Computed values

rock-salt SrS [No. 225] | optB86b-vdW | calculated bandgap 2.44 eV; vs lab value: band gap = 4.3 eV (face-centred cubic)
CdMoTeO6 [No. 113], using the r2SCAN-rVV10 relaxed structure | DD-r2SCANH with spin-orbit coupling | calculated bandgap 5.02 eV; vs lab value: band gap = 3.59 eV (tetragonal)
Na3WO4Cl [No. 129] | r2SCAN0 | calculated bandgap 7.44 eV
tetradymite-type Sb2Te2Se | PBE+D3 | calculated bandgap 0.00 eV; vs lab value: band gap = 0.34 eV (296 K, optical transmission)
Tl2Te3 [No. 9] | HSE06 hybrid DFT | calculated bandgap 0.94 eV; vs lab value: Tl2Te3 (C2/c): band gap = 0.7 eV
cubic GeTe [Fm-3m] | r2SCAN meta-GGA | calculated bandgap 0.19 eV; vs lab value: GeTe (R3m): optical gap = 0.8 eV (crystalline, approximate absorption edge, probably Burstein-shifted above the true gap)
AgPd(IO3)3 [No. 2], at the r²SCAN equilibrium geometry | HISS | calculated bandgap 4.27 eV
CsGdHgSe3 [No. 63], using the r2SCAN-rVV10 relaxed structure | LC-ωPBE | calculated bandgap 6.88 eV; vs lab value: band gap = 2.54 eV (orthorhombic, single crystal, (010) face)
kotoite (Mg3(BO3)2) | HSE06 hybrid DFT | calculated bandgap 7.26 eV
rock-salt RbF [Fm-3m], on the r2SCAN structure | GLLB-SC | calculated bandgap 11.33 eV; vs lab value: band gap = 10.3 eV (rock salt, mostly low-temperature values)
orthorhombic Ba2SiO4 [No. 62], at the r²SCAN equilibrium geometry | LC-ωPBE | calculated bandgap 11.98 eV
andradite (Ca3Fe2Si3O12) | HSE06 hybrid DFT | calculated bandgap 3.99 eV